Within GW (G₀W₀@PBE), monoclinic Sn2HfGeAs4 (No. 8) is found to have a computed minimum direct band gap of 0.995 eV. fluorite CdF2 (Fm-3m) was studied in GW (G₀W₀@PBE), where its computed minimum direct band gap equals 6.356 eV. Experimentally, it has a smallest direct gap of 8.7 eV. CdZnSe2 (P3m1) was studied in WC, where its computed minimum direct band gap equals 0.775 eV. As measured, CdZnSe2 (alloy, F-43m) has a band gap of 2.1 eV (experimental value quoted from Adachi's 2009 compilation). Within HSE06@PBE, rhombohedral ordered Ge1.5Si1.5N4 (No. 146) (+1.5% uniaxial strain along [0001]) is found to have a computed minimum direct band gap of 4.573 eV. monoclinic KO3Cl was studied in HSE06@PBE, where its computed minimum direct band gap equals 7.155 eV. In the lab, it shows a band gap of 8.0 eV (reflection and photoemission yield spectra). tetragonal ordered Zr0.5Ti0.5O2 (No. 115) (at 2 GPa) was studied in PBE0, where its computed minimum direct band gap equals 4.630 eV. Experimentally, Zr0.5Ti0.5O2 (alloy, Pbcn) at ambient pressure has a band gap of 3.65 eV (diffuse reflectance at room temperature). Within HSE06@PBE, orthorhombic ordered Mg0.5Zn0.5Se (No. 26) is found to have a computed minimum direct band gap of 2.721 eV. SnGe3Se4 (Pm) (+2% uniaxial strain along [100]) was studied in DFT-r2SCAN, where its computed minimum direct band gap equals 1.127 eV.